Computed values

[DFT-r2SCAN] orthorhombic CaPt3O6 (space group Immm, no. 71): κph,a (300 K, r2SCAN BTE) = 12.94 W m⁻¹ K⁻¹, b-axis lattice thermal conductivity at 300 K from the Boltzmann transport equation with r2SCAN = 12.50 W m⁻¹ K⁻¹, c-axis lattice thermal conductivity at 300 K from the Boltzmann transport equation with r2SCAN = 10.56 W m⁻¹ K⁻¹, Λ50 at 300 K (phonon BTE, r2SCAN) = 65.1 nm, Tr(κL)/3 of the isotopically pure material at 300 K (BTE, r2SCAN functional) = 12.07 W m⁻¹ K⁻¹, four-phonon contribution to the total scattering rate of heat-carrying phonons at 300 K (BTE, r2SCAN) = 7.3 %
[DFT-HSE06] orthorhombic Be2AsN3 (space group Imm2, no. 44): calculated smallest direct band-gap energy Eg,dir = 3.95 eV, calculated Eg (with SOC) = 3.95 eV, volumetric mass density = 4.40 g/cm³, signed distance to the hull of all other phases (positive above) = 37 meV per atom
[r2SCAN+rVV10] tetragonal TiF4 (space group I4/mmm, no. 139), (211) facet: γ_surf = 0.32 J/m2
[PBEsol, with independent particles] alpha-WB (space group I41/amd, no. 141), gap: HSE06, wavelength: 365, period: 100, width: 30, height: 150: index of refraction of the film at 365 nm = 2.40, imaginary part of the film's refractive index at 365 nm = 2.62
[DFT-r2SCAN] orthorhombic Li10Au3Zn4GaAl2As10 (space group C222, no. 21), (051) facet: γ_surf = 0.47 J/m2
[r2SCAN+rVV10] triclinic NH4Na2Tl3Be2InAlF14 (space group P1, no. 1): cell volume per atom = 12.8 Å3/atom
[DFT-r2SCAN] Ta9Co8CuGa2Ge7 (space group I-4m2), temperature: 300: Tr(κL)/3 of the isotopically pure material at 300 K (BTE, r2SCAN functional) = 18.29 W m⁻¹ K⁻¹, four-phonon contribution to the total scattering rate of heat-carrying phonons at 300 K (BTE, r2SCAN) = 2.0 %, Λ50 at 300 K (phonon BTE, r2SCAN) = 106.1 nm
[DFT-r2SCAN] tetragonal KLiLaTaO5 (space group P4/nmm, no. 129): electronic contribution to the dielectric constant = 3.46, lowest Γ-point optical vibrational wavenumber = 54 1/cm, maximum zone-center phonon frequency with LO-TO splitting = 880 1/cm, wavenumber of the lowest infrared-active vibration = 98 1/cm, birefringence Δn at zero frequency = 1.19
[r2SCAN+rVV10] orthorhombic PbAs2Te4 (space group Pnma, no. 62), (001) facet: γ_surf = 0.22 J/m2
[Meep, on r2SCAN] tetragonal Mn2Ni8Ga3Al2Si (space group P4mm, no. 99): photomask dense-line image contrast = 96.5 %, mask-induced best-focus difference between two pitches = 5.5 nm
[the Boltzmann equation for a metal (r2SCAN, scaled by Ziman's formula, with PBEsol's spin-orbit correction)] tetragonal Cu4TeS3 (space group I-42m, no. 121), spin-orbit: if heavy: electrical resistivity due to phonon scattering at 77 K in the Ziman approximation, using r2SCAN with any correction for spin-orbit interaction = 7.97 micro-ohm cm
[DFT-r2SCAN] FeB-type ZrSi, (001) facet: vacuum work function = 3.54 eV
[HSE06, on the structure from r2SCAN+rVV10] rhombohedral SnGeTeSe (space group R3m, no. 160): HSE06 electronic dielectric constant = 25.81
[DFT-r2SCAN] NaCuAl2Te4 (space group C2/m): ΔEf = -0.57 eV atom⁻¹
[DFT-r2SCAN] monoclinic NaCa2Zn4N4F (space group P21/m, no. 11): cell volume per atom = 12.5 Å3/atom
[r2SCAN, for the best-conducting or the mean polarisation] triclinic Cs3Ge (space group P1, no. 1), wavelength: 555, thickness: 200: energy ħω_pl of the lowest plasma resonance (highest-conductivity or mean polarisation) = 1.47 eV
[DFT-HSE06] orthorhombic HgZn3Se4 (space group Pmn21, no. 31): calculated bandgap = 1.70 eV
[r2SCAN+rVV10] trigonal ScGeSe3 (space group P-31m, no. 162): ΔEf = -1.11 eV atom⁻¹
[DFT-r2SCAN] tetragonal YZrPd6 (space group P4/mmm, no. 123), (113) facet: vacuum work function = 4.15 eV
[r2SCAN+rVV10] trigonal KBa2SnBiH2(CN2) (space group P3m1, no. 156): net spin moment = 0.00 μB per atom
[r2SCAN+U] trigonal WMo2O6 (space group P-31m, no. 162): calculated bandgap = 1.87 eV
[G0W0 with the Bethe-Salpeter equation (from r2SCAN)] tetragonal Rb4Au3Br (space group P4/mmm, no. 123) (remark: estimated for the indirect exciton, with the direct one at 3.12 eV): calculated Eg^opt (G0W0+BSE) = 1.79 eV
[DFT-r2SCAN] NaAs (space group Immm): reflectance contrast between polarisations at 555 nm = 78 points
[r2SCAN+rVV10] PbSn2GeTe4 (space group Cm), (021) surface: γ_surf = 0.35 J/m2
[DFT-r2SCAN] rhombohedral Hf2Mo3Si (space group R-3m, no. 166): incompressibility = 195 GPa
[r2SCAN+rVV10] Tl2SiTe3 (space group Pnma): volumetric mass density = 6.85 g/cm³, signed distance to the hull of all other phases (positive above) = 35 meV per atom, cohesive energy per atom = 3.07 eV atom⁻¹
[DFT-r2SCAN] cubic Mg2MoO4 (space group Fd-3m, no. 227): ΔEf = -2.44 eV atom⁻¹
[DFT-r2SCAN] hexagonal MoRe2N (space group P-6m2, no. 187), (0001) facet: vacuum work function = 5.76 eV
[r2SCAN+rVV10] rhombohedral SnBiAsS (space group R3m, no. 160), (0001) facet: γ_surf = 0.46 J/m2
[DFT-HSE06] orthorhombic InS (space group Pnnm, no. 58): calculated smallest direct band-gap energy Eg,dir = 2.54 eV [lab value: smallest direct gap = 2.58 eV (orthorhombic, single crystal, 10 K, optical absorption)]
[DFT-r2SCAN] orthorhombic GdMnNi2Cu2 (space group Cmmm, no. 65), (131) facet: γ_surf = 1.70 J/m2
[DFT-HSE06] (SF3)(BF4) (space group Pnma): calculated smallest direct band-gap energy Eg,dir = 7.33 eV